| formula | space group | case | functional | remark | result | measured |
|---|---|---|---|---|---|---|
| C54 TiSi2 | Fddd | (100) surface, 4.8 Å film | optB88-vdW | - | work function 4.16 eV | TiSi2 (Fddd): work function = 4.53 eV (photoemission in ultrahigh vacuum) |
| monoclinic In₂Ge₂O₇(110) slab | - | 15.9 Å film | SevenNet-0 (machine-learned potential) | - | surface energy 0.75 J/m² | - |
| VNbO₄ | Pmma | Vac(V)⁰, 24-atom cell, from the pure elements | GGA-PBE | - | defect formation energy 1.54 eV | - |
| SnO₂ | Pbca | - | r²SCAN | - | computed widest gap near the Fermi level 1.879 eV; computed gap between filled and empty levels 1.879 eV | SnO2 (rutile, P42/mnm): band gap = 3.5 eV |
| ZrTi₂NbB₈ | Cmmm | - | GGA-PBEsol | - | volume 9.0 Å³ per atom | - |
| RuGa₃(100) slab | P4₂/mnm | 6.4 Å film | DFT-LDA | - | work function 4.45 eV | - |
| WO3 | P4/nmm | - | MACE-MPA-0 (machine-learned potential) | - | volume 14.5 Å³ per atom | volume = 13.83 Å³/atom (diffraction) |
| PtSeTe | P3m1 | Te(Pt)⁰, 27-atom cell | GGA-PBE | - | density of states within about 0.4 eV of the Fermi level 0.350 states/eV per atom | - |
| InGa3AlP2As3 | Cm | - | r²SCAN | - | energy of formation -0.49 eV per atom | - |
| jervisite (NaScSi₂O₆) | - | (001) surface, 5.1 Å film | DFT-LDA | - | computed band gap 2.58 eV | - |
| Rb₄IrAuC₄(112̄0) slab | P3̄m1 | 8.3 Å film | HSE06@PBE | doubtful: the k-mesh, or the interpolation on it, may be too coarse | electron affinity 1.84 eV | - |
| stishovite (SiO₂) | - | (001) surface, 12.1 Å film | HSE06@PBE | - | ionization potential 8.17 eV | SiO2 (amorphous): ionisation energy = 9.4 eV |
| HfZrN₂ | P6̄m2 | - | GGA-PBE | - | energy of formation -1.71 eV per atom | - |
| AlV | P-6m2 | (11-20) surface, 5.5 Å film | GGA-PBE | doubtful: it includes the strain energy of another functional's geometry | surface energy 1.89 J/m² | - |
| MgSiN₂(112̄0) slab | P3m1 | 10.8 Å film | PET-OMAD-S (machine-learned potential) | - | surface energy 0.88 J/m² | - |
| Ge₃Si | P3m1 | Sb(Ge) (site 6 of 9), 1 in 27 | GGA-PBEsol | - | substitution energy 0.79 eV | - |
| hexagonal diamond Si | P63/mmc | (11-20) surface, 15.3 Å film, hydrogen-capped | PBE0@PBE | - | ionization potential 5.19 eV | - |
| Ga₃AlO₆ | R3 | V(Ga)⁰ (site 1 of 3), 40-atom cell, from the pure elements | PBE+D3 | doubtful: it includes the strain energy of another functional's geometry | defect formation energy 8.73 eV | - |
| MgZn₃O₄ | Pm | N(O) (site 4 of 8), 6.25% N | GGA-PBE | doubtful | net spin moment of the cell 0.377 μB; largest spin moment on one atom 0.134 μB | - |
| PtSe₂ | - | Sb(Pt) in a sheet, 1 in 12 | DFT-LDA | doubtful: it includes the strain energy of another functional's geometry | substitution energy 0.89 eV | - |
| H₂CoO₂ | C2/m | Fe(Co), 1 in 10 | r2SCAN+rVV10 | - | net spin moment of the cell 1 μB; largest spin moment on one atom 3.523 μB | - |
| Ba3B6SnGeO16 | P1 | - | HSE | - | computed band gap 5.26 eV | - |
| monteponite (CdO) | - | P(O), 1 in 16 | GGA-PBEsol | - | substitution energy 3.94 eV | - |
| MnPdTe₂(101̄0) slab | P3̄m1 | 10.7 Å film | CHGNet 0.3.0 (machine-learned potential) | - | surface energy 0.13 J/m² | - |